Crystal	Space group	Case	Method	Remark	Result	lab value
ScTaB₂	Pmn2₁	+1.5% (010) biaxial strain, out-of-plane dimension fixed	DFT-LDA	-	density of states N(E) averaged over approximately EF ± 0.2 eV 0.534 states/eV per atom	-
HfNb2CN2	P3m1	-	r2SCAN meta-GGA	-	density of states N(E) averaged over approximately EF ± 0.2 eV 0.393 states/eV per atom	-
TaW	Cmme	biaxially strained by -1% in the (100) plane	r2SCAN meta-GGA	-	density of states N(E) averaged over approximately EF ± 0.2 eV 0.664 states/eV per atom; average Fermi velocity 6.136 10⁵ m/s; energy relative to the unstrained structure 4.038 meV per atom; mean in-plane stress σ∥ (positive = tensile) -4.142 GPa	-
Zr₄WC₅	R3̄m	biaxially strained by +2% in the (0001) plane	DFT (PBEsol)	-	density of states N(E) averaged over approximately EF ± 0.2 eV 0.245 states/eV per atom; energy relative to the unstrained structure 15.14 meV per atom; mean in-plane stress σ∥ (positive = tensile) 9.916 GPa	-
Hf₃Zr₂N₅	R3̄m	-	DFT (PBEsol)	-	density of states N(E) averaged over approximately EF ± 0.2 eV 0.324 states/eV per atom	-
NbRh₃	Pm3̄m	-	r2SCAN meta-GGA	-	density of states N(E) averaged over approximately EF ± 0.2 eV 0.517 states/eV per atom; average Fermi velocity 5.586 10⁵ m/s	-
MnFe₇	Cmmm	biaxially strained by +0.5% in the (010) plane	DFT (PBEsol)	-	density of states N(E) averaged over approximately EF ± 0.2 eV 1.020 states/eV per atom; spin polarisation of the electronic states near the Fermi level 45.29 %; maximum local spin moment 2.150 μB; energy relative to the unstrained structure 0.669 meV per atom; mean in-plane stress σ∥ (positive = tensile) 2.010 GPa	-
PbNbO₃	Pm3̄m	-	DFT (PBE)	-	density of states N(E) averaged over approximately EF ± 0.2 eV 0.392 states/eV per atom	-
Sn₂CdSeTe₂	P3m1	lattice parameters set to Sn₂GeSeTe₂ values	r2SCAN meta-GGA	doubtful	density of states N(E) averaged over approximately EF ± 0.2 eV 0.060 states/eV per atom	-
Ni₆BAs₂	P6̄2m	-	RPBE	-	density of states N(E) averaged over approximately EF ± 0.2 eV 0.262 states/eV per atom	-
AuBiTe₂	P3m1	-	DFT (PBEsol)	-	density of states N(E) averaged over approximately EF ± 0.2 eV 0.291 states/eV per atom; average Fermi velocity 4.631 10⁵ m/s	-
NiCo₂Al₆	P4/mmm	at 4 gigapascals	DFT-LDA	-	density of states N(E) averaged over approximately EF ± 0.2 eV 0.465 states/eV per atom	-
MnCoNiGe	F4̄3m	-	DFT (PBE)	-	density of states N(E) averaged over approximately EF ± 0.2 eV 0.934 states/eV per atom; average Fermi velocity 2.879 10⁵ m/s; spin polarisation of the electronic states near the Fermi level -46.10 %; maximum local spin moment 3.224 μB	-
NbVZn6	P4/mmm	+3% biaxial strain in the (001) plane, other dimensions held	DFT-LDA	-	density of states N(E) averaged over approximately EF ± 0.2 eV 0.478 states/eV per atom	-
Sr₂ZrRuO₆	I4/m	at 4.5 gigapascals	DFT (PBE)	-	density of states N(E) averaged over approximately EF ± 0.2 eV 0.244 states/eV per atom; spin polarisation of the electronic states near the Fermi level -97.95 %; maximum local spin moment 1.454 μB	-
Cu₆AuSn	P4/mmm	-	RPBE	-	density of states N(E) averaged over approximately EF ± 0.2 eV 0.333 states/eV per atom	-
HfZrVTe6	P3m1	-	DFT-LDA	-	density of states N(E) averaged over approximately EF ± 0.2 eV 0.511 states/eV per atom; spin polarisation of the electronic states near the Fermi level 31.81 %; maximum local spin moment 1.151 μB	-
Ga₂InAsSb₂	I4̄m2	under +4.5% shear between [001] and [110]	DFT (PBEsol)	-	density of states N(E) averaged over approximately EF ± 0.2 eV 0.385 states/eV per atom; τ_shear 0.884 GPa	-
LaIn₃	Pm3̄m	-	rSCAN	-	density of states N(E) averaged over approximately EF ± 0.2 eV 0.501 states/eV per atom	-
Fe₂C (diiron carbide)	Pnnm	biaxially strained by -1.5% in the (100) plane	DFT (PBEsol)	-	density of states N(E) averaged over approximately EF ± 0.2 eV 0.828 states/eV per atom; spin polarisation of the electronic states near the Fermi level -50.49 %; maximum local spin moment 1.519 μB; mean in-plane stress σ∥ (positive = tensile) -4.867 GPa	-
Sn₄C₃Ge	P3m1	-	rVV10	-	density of states N(E) averaged over approximately EF ± 0.2 eV 0.244 states/eV per atom	-
LiAl (lithium aluminide)	Fd3̄m	lattice parameters set to LiIn values	optB86b-vdW	-	density of states N(E) averaged over approximately EF ± 0.2 eV 0.231 states/eV per atom; average Fermi velocity 5.715 10⁵ m/s	-
CoPt₂Ni	Pmmm	-	DFT (PBEsol)	-	density of states N(E) averaged over approximately EF ± 0.2 eV 1.173 states/eV per atom; average Fermi velocity 3.031 10⁵ m/s; spin polarisation of the electronic states near the Fermi level -55.85 %; maximum local spin moment 1.991 μB	-
MnCoSi	P6₃/mmc	-	SCAN	-	density of states N(E) averaged over approximately EF ± 0.2 eV 0.605 states/eV per atom; spin polarisation of the electronic states near the Fermi level -29.05 %; maximum local spin moment 2.913 μB	MnCoSi (Pnma): ordered moment 2.2 μB (for Mn, roughly, in the non-collinear state)
CuIn₄	I4/mmm	-	r2SCAN meta-GGA	-	density of states N(E) averaged over approximately EF ± 0.2 eV 0.421 states/eV per atom	-
InNbP₂I₂	P2/m	at 4.5 gigapascals	PBE+D3(BJ)	-	density of states N(E) averaged over approximately EF ± 0.2 eV 0.479 states/eV per atom	-
MnNBr	Cmmm	at 6 gigapascals	DFT (PBE)	-	density of states N(E) averaged over approximately EF ± 0.2 eV 0.474 states/eV per atom; spin polarisation of the electronic states near the Fermi level 53.02 %; maximum local spin moment 2.718 μB	-
Pt₂CoNiSi₄	Pm	-	r2SCAN meta-GGA	-	density of states N(E) averaged over approximately EF ± 0.2 eV 0.263 states/eV per atom	-
delafossite PdCoO₂	-	ε = -4.5% along [11̄00], all other strain components zero	DFT (PBEsol)	doubtful	density of states N(E) averaged over approximately EF ± 0.2 eV 0.151 states/eV per atom	-
GeSi₂C₂Sn	Imm2	at 9 gigapascals	PBEsol+D3	-	density of states N(E) averaged over approximately EF ± 0.2 eV 0.226 states/eV per atom	-
Al4N3P	P3m1	-	PBE+D3	-	density of states N(E) averaged over approximately EF ± 0.2 eV 0.053 states/eV per atom	-
TaTiSi2	Pmmm	-	DFT (PBEsol)	-	density of states N(E) averaged over approximately EF ± 0.2 eV 0.546 states/eV per atom; average Fermi velocity 5.010 10⁵ m/s	-